Computed values

1. Li$_{2}$PbGeS$_{4}$ [I-42m, #121], uniaxially strained by -1.2% along [001]: DD-r2SCANH theoretical band gap 3.5 eV; vs experiment: unstrained Li2PbGeS4 (I-42m): optical gap = 2.41 eV (reported as an indirect gap, at an unstated temperature)
2. AuCu5In2 [I4/mmm]: r²SCAN theoretical band gap 0.0 eV
3. In2AsSb [C2/m]: rev-vdW-DF2 theoretical band gap 0.0 eV; vs experiment: InAs0.50Sb0.50 (alloy, zinc blende, F-43m): band gap = 0.11 eV (film, 5 K, magneto-infrared transmission)
4. Sc$_{2}$RhZn [Fm-3m, #225]: r²SCAN theoretical band gap 0.0 eV
5. AgGaS$_{2}$ [C2/m, #12]: evGW0@r2SCAN theoretical band gap 1.8 eV; vs experiment: AgGaS2 (I-42d): band gap = 2.64 eV (300 K, direct, absorption)
6. Ba$_{2}$CdO$_{3}$ [Immm, #71]: DD-r2SCANH theoretical band gap 3.7 eV
7. SnSi$_{2}$Ge$_{2}$O$_{9}$ [C2, #5]: HISS theoretical band gap 5.1 eV
8. Cd$_{2}$Hg$_{2}$ZnS$_{5}$ [R3m, #160]: HISS+SOC theoretical band gap 1.6 eV
9. SrIn2P2 [R-3m]: r²SCAN theoretical band gap 0.6 eV
10. chalcopyrite MgSiAs$_{2}$: HSE06 theoretical band gap 1.8 eV; vs experiment: band gap = 1.83 eV
11. Ba$_{2}$FeO$_{2}$F$_{2}$ [I4/mmm, #139]: HSE06 (remark: doubtful) theoretical band gap 2.0 eV
12. tetragonal MoGe$_{2}$: HISS theoretical band gap 0.0 eV; vs experiment: MoGe2 (phase not stated): band gap = 0 eV (metallic, no gap)
13. Ga$_{2}$Al$_{2}$P$_{3}$Sb [P3m1, #156]: r2SCANh theoretical band gap 0.6 eV
14. TiMoSi$_{3}$C$_{5}$ [P3m1, #156]: HSEsol theoretical band gap 0.0 eV
15. YHf$_{2}$TaO$_{8}$ [I-4m2, #119]: GAM theoretical band gap 3.2 eV
16. LaLuO$_{3}$ [R-3, #148]: GAM theoretical band gap 3.4 eV; vs experiment: LaLuO3 (Pnma): optical gap = 5.6 eV (at an unstated temperature, on a single crystal)
17. Rb$_{2}$Na$_{2}$SeTe [P4mm, #99]: LAK theoretical band gap 2.5 eV
18. BaPt2In2 [I4/mmm]: HSE12 theoretical band gap 0.0 eV
19. CaIn$_{4}$Zn$_{2}$ [I4/mmm, #139]: N12 theoretical band gap 0.0 eV
20. CaFe2O4-type SrIn$_{2}$O$_{4}$, +2.4% strain along [001], no Poisson relaxation: r²SCAN theoretical band gap 2.5 eV; vs experiment: unstrained SrIn2O4 (tunnel structure, Pnma): band gap = 3.6 eV
21. SrSn$_{5}$Te$_{6}$ [C2/m, #12]: M06-SX theoretical band gap 0.8 eV
22. ScGaAl$_{2}$N$_{4}$ [Pmm2, #25], biaxially strained by +3% in the (001) plane: LAK theoretical band gap 3.3 eV
23. Li$_{2}$SrPbAs$_{2}$ [P-3m1, #164], fixed Li$_{2}$SrPbSb$_{2}$ cell: B1WC theoretical band gap 0.8 eV
24. Cs$_{4}$AuCuAs$_{2}$ [C2/m, #12], at 2 GPa: GLLB-SC theoretical band gap 2.1 eV